Compound, Space group, Method, Incompressibility [GPa], measured
Fe3V2O8(AsO4), "Cmcm, No. 63", r²SCAN+U, 99, -
LaAlSi2, P-3m1, DFT (r2SCAN), 79, -
KLa12BiSn2O24, R3, DFT (r2SCAN), 101, -
BaZn3Al2, "Cmcm, No. 63", DFT (r2SCAN), 57, -
Na6Ag4Mg5Si5O20, "Pc, No. 7", r²SCAN+rVV10, 92, -
Hf5TaPt6In4Sb2, "C2, No. 5", DFT (r2SCAN), 151, -
ScZr5GeN2Te, "Pmmn, No. 59", DFT (PBEsol), 151, -
NiHf(BO3)2, "C2/c, No. 15", r²SCAN+U, 196, -
ordered Rb0.5Na0.5SmO2, "P6_3/mmc, No. 194", DFT (r2SCAN), 82, -
MgZnAlO2(BO3), "P2/m, No. 10", DFT (r2SCAN), 189, -
Re7CN2, "P-6m2, No. 187", DFT (r2SCAN), 419, -
Li7Ta7WO24, "R3, No. 146", DFT (r2SCAN), 124, -
Mg32PtV7O40, P2/m, r²SCAN+U, 169, -
Lu2MgZrN4, "I4/mmm, No. 139", DFT (r2SCAN), 191, -
GaAsS4, "I-4, No. 82", r²SCAN+rVV10, 26, -
AcSBr, "R-3m, No. 166", r²SCAN+rVV10, 46, -
LaYPbBi, "Cmcm, No. 63", DFT (r2SCAN), 54, -
indium monotelluride (InTe), "P6_3/mmc, No. 194", r²SCAN+rVV10, 23, InTe (I4/mcm): bulk modulus = 28.7 GPa (high-pressure diffraction)
magnesium cyanamide (MgCN2), "R-3m, No. 166", r²SCAN+rVV10, 109, -
LiTlBa2Mg4Cr2O8(PO4)4, "R3, No. 146", DFT (r2SCAN), 52, -
K2CuNbSe4, Fddd, r²SCAN+rVV10, 23, -
TiMnSi, "P-62m, No. 189", DFT (r2SCAN), 124, -
LaAcN2, "Pc, No. 7", r²SCAN+rVV10, 108, -
SrMg2As2, "P-3m1, No. 164", r²SCAN+rVV10, 53, -
RbGaPo2, "C2/c, No. 15", DFT (r2SCAN), 15, -
CsTh4Al3Si7, "P-6m2, No. 187", DFT (r2SCAN), 70, -
Zn19Sn(CN2)20, "P1, No. 1", DFT (r2SCAN), 69, -
CaLaN3, "Cm, No. 8", DFT (r2SCAN), 92, -
Rb3Ga13As10, "Pm-3, No. 200", DFT (r2SCAN), 54, -
WRu2Os, "Ama2, No. 40", DFT (r2SCAN), 355, -
Ca3Ru4Ge4, "I-43m, No. 217", DFT (r2SCAN), 117, -
Ca4GdO4N, "I4/m, No. 87", DFT (r2SCAN), 121, -